Simulation summary

With GGA-PBEsol, we obtain for MgZnP2C2 [Pmm2] an atomic volume of 16.4 Å^3/atom.
With GGA-PBEsol, we obtain for SrPb [Cmcm] (under uniaxial strain of +1% in the [100] direction) an atomic volume of 35.6 Å^3/atom. Measurements on unstrained SrPb (Cmcm) find a volume of 35.66 Å³/atom (diffraction).
With GGA-PBEsol, we obtain for PtNiGe2 [P21/m] (+0.75% biaxial strain in the (001) plane) an a-axis lattice constant of 5.495 angstrom, a length of lattice vector b of 3.623 angstrom, a c of 5.943 angstrom, a ρ of 11.20 g/cm³, an average nearest-neighbour interatomic distance of 2.395 angstrom and a shortest Pt–X distance (X in the first shell) of 2.495 angstrom.
Calculations on WMoO6 [Cmm2] (under uniaxial strain of +1% in the [010] direction) with GGA-PBE yield an a-axis lattice constant of 10.80 angstrom, a length of lattice vector b of 10.93 angstrom, a c of 3.917 angstrom, a ρ of 5.396 g/cm³, an average nearest-neighbour interatomic distance of 1.786 angstrom and a shortest Mo–X distance (X in the first shell) of 1.742 angstrom.
Calculations on SrPbHf2O6 [I-42m] with AM05 (remark: doubtful) yield a conduction-band effective mass of 0.45 m₀.
With TPSS, we obtain for MgCd2ZnS4 [Cm] a conduction-band effective mass of 0.19 m₀.
Calculations on GeSi2O6 [C2] with SevenNet-l3i5 (machine-learned potential) yield a formation energy per atom of -2.39 eV/atom.
Calculations on Rb3Na2Br5 [I4/mmm] (under 8 GPa pressure) with r2SCAN0 yield a computed minimum direct energy gap of 6.810 eV.
With r²SCAN, we obtain for IrAl3 [R-3m] an a-axis lattice constant of 2.878 angstrom, a c of 25.19 angstrom, a ρ of 7.531 g/cm³, an average nearest-neighbour interatomic distance of 2.623 angstrom, a shortest Al–X distance (X in the first shell) of 2.567 angstrom and a maximum distance from Al to its first-shell neighbors of 2.878 angstrom.
Calculations on rutile hafnia with GW (G₀W₀@PBE) yield a computed band gap of 5.48 eV. Experimentally, HfO2 (phase not stated) has a band gap of 5.9 eV.
Calculations on Ag2AuSn [Pmm2] with MACE-MPA-0 (machine-learned potential) yield an atomic volume of 19.5 Å^3/atom.
With MACE-MPA-0 (machine-learned potential), we obtain for TaNbO4 [P-421m] a bulk elastic modulus of 249 GPa.
With GGA-PBEsol, we obtain for tetragonal WO3 [P4/ncc] (-1.5% uniaxial strain along [110]) an atomic volume of 13.3 Å^3/atom. When unstrained WO3 (P4/ncc) is measured, the volume is 13.74 Å³/atom (diffraction).
Calculations on RuCo2NiSi8 [R3m] (-1.5% uniaxial strain along [11-20]) with GGA-PBEsol yield an atomic volume of 13.1 Å^3/atom.
With vdW-DF-cx, we obtain for ReO3-type aluminium fluoride (ε_biax = -1% in the (001) plane) a strain energy Es of 2.673 meV per atom and an average in-plane stress (tensile positive) of -3.592 GPa.
With PBE+D3(BJ), we obtain for NbS2Cl2 [C2/m] (under uniaxial strain of -2.4% in the [001] direction) an atomic volume of 20.9 Å^3/atom. Experiment gives unstrained NbS2Cl2 (C2/m) a volume of 21.75 Å³/atom (diffraction).